Computed values

## 1T-PtSe2
optB88-vdW results
N(E) within ~0.2 eV of EF: 0.184 states/eV per atom
GH: 30.27 GPa
VRH Young's modulus: 75.34 GPa
elastic tensor component C11: 163.0 GPa
elastic tensor component C12: 52.51 GPa
elastic tensor component C13: 30.51 GPa

## α-Ga2O3 (space group R-3c)
PBEsol+D3(BJ) results
remark: doubtful: it includes the strain energy of another functional's geometry
formation energy from the elements: -2.01 eV/atom
observed: Ga2O3 (monoclinic, C2/m): formation enthalpy = -1089.1 kJ/mol (298 K)

## Al4NAsSb2 (space group R3m)
r2SCAN results
N(E) within ~0.2 eV of EF: 0.150 states/eV per atom

## marcasite RuP2, +3% strain applied along the [100] axis
MACE-MPA-0+D3(BJ) (machine-learned potential) results
total energy per atom referenced to zero strain: 9.938 meV atom⁻¹
uniaxial tensile stress (negative in compression): 7.484 GPa

## Ge3Hf3N8 (space group Pm)
PBE results
remark: doubtful: it includes the strain energy of another functional's geometry
formation energy from the elements: -0.63 eV/atom

## Sb2Se3 (space group Pnma), +1.5% uniaxial strain along [010], other dimensions held
PBE+D3(BJ) results
remark: doubtful
effective mass of electrons: 0.26 mₑ
observed: unstrained Sb2Se3 (Pnma): electron mass = 2.2 m_e

## MnVO4 (space group Cmcm), -1.5% uniaxial strain along [100]
LDA results
mean atomic volume: 10.5 Å3/atom

## kesterite Ag2ZnSiSe4
r2SCAN results
formation energy from the elements: -0.47 eV/atom

## Pb3ZrTi2O9 (space group Pm)
PBEsol results
calculated Eg^dir: 2.220 eV

## hexagonal Na3Bi (space group P63/mmc)
PET-OMat-S (machine-learned potential) results
mean atomic volume: 30.3 Å3/atom

## HfTiSe2Te2, 2D slab, in-plane uniaxial ε = -1.2%, ⊥ shortest lattice translation
PBEsol results
electron work function: 5.04 eV

## InGaAl2Se6 (space group Pm)
PBEsol results
formation energy from the elements: -0.62 eV/atom

## In2GaAlP4 (space group P-4m2), under biaxial strain of +0.5% in the (001) plane
r2SCAN results
effective mass of electrons: 0.15 mₑ

## Zr2Mo2Te3Se5, 2D slab
PW91 results
remark: doubtful: it includes the strain energy of another functional's geometry
formation energy from the elements: -0.66 eV/atom

## Li2CaTa2O7 (space group I4/mmm), at the lattice parameters of Li2SrTa2O7
PBE results
effective mass of electrons: 0.44 mₑ

## Nb2MoGe2Si4 (space group Cm)
PBE results
mean atomic volume: 15.0 Å3/atom

## KYS2 (space group R-3m), biaxially strained by +3% in the (0001) plane, cell otherwise fixed
HSE06@PBE results
calculated E_gap: 3.63 eV
observed: KYS2 (R-3m): band gap = 4.01 eV (doped, band edge in photoluminescence excitation)

## ScInGa2N4 (space group Pm), +4.5% strain applied along the [100] axis
PBE results
mean atomic volume: 13.7 Å3/atom

## Zn4S3Se (space group Pm)
r2SCAN results
softest optical mode frequency at q = 0 (negative if unstable): 61.61 1/cm
average high-frequency dielectric constant: 5.681
n_avg (long-wavelength limit, mean over directions): 2.384

## InBr (space group Pm-3m)
PET-MAD-S 1.6 (machine-learned potential) results
longitudinal acoustic velocity (polycrystalline average): 2.559 km s⁻¹
S-wave velocity of the polycrystalline material: 1.238 km s⁻¹
θD from elastic constants: 131.2 K

## CuAl5S8 (space group F-43m)
PET-OMat-S+D3(BJ) (machine-learned potential) results
remark: without LO-TO splitting
maximum zone-center phonon frequency (no LO-TO splitting): 464 1/cm

## SnGeSi2O8 (space group P2/m), under biaxial strain of -0.75% in the (001) plane
PBEsol results
harmonic mean of the directional hole effective masses: 1.347 mₑ
total energy per atom referenced to zero strain: 1.381 meV atom⁻¹
average of the two in-plane principal stresses (tension taken as positive): -2.933 GPa

## PdCd3 (space group Pm-3m)
MACE-MPA-0 (machine-learned potential) results
bulk modulus: 78 GPa

## SnTe, sheet
optB86b-vdW results
conduction band minimum below the vacuum level: 3.53 eV

## HfZrO4 (space group Pmmn), under biaxial strain of -1.6% in the (001) plane
LDA results
a: 3.488 Å
b: 3.488 Å
unit-cell edge length c: 10.27 Å
ρ: 8.872 g/cc
average nearest-neighbor distance ⟨dNN⟩: 2.047 Å
shortest bond length from Hf to its first coordination sphere: 2.041 Å

## GaSe, 2D slab, in-plane strain: -1.2%, biaxial
PBEsol results
IP: 5.93 eV

## rock-salt ZnTe
WC results
mean atomic volume: 23.4 Å3/atom
observed: ZnTe (F-43m): volume = 28.22 Å³/atom (diffraction)

## HfV2N3 (space group P-3m1), on the lattice of HfZr2N3
PBEsol results
average nearest-neighbor distance ⟨dNN⟩: 2.160 Å
average distance from the V site to its 6 nearest neighbors: 2.303 Å

## SiIn (space group Pm-3m)
PBE results
N(E) within ~0.2 eV of EF: 0.514 states/eV per atom
Fermi velocity averaged over the Fermi surface: 12.95 10⁵ m/s
energy relative to the I-4m2 phase: 70.20 meV atom⁻¹

## MgCd4Zn3O8 (space group Pm), uniaxial ε_[001] = +2.4%, ε⊥ = 0
revTPSS results
remark: doubtful: the gap is so narrow that the bands may be inverted
harmonic mean of the directional hole effective masses: 0.187 mₑ

## Li2InScO4 (space group P-3m1)
MACE-MPA-0 (machine-learned potential) results
formation energy from the elements: -2.35 eV/atom

## Al6P4SbAs (space group Cm)
PBEsol results
calculated E_gap: 1.01 eV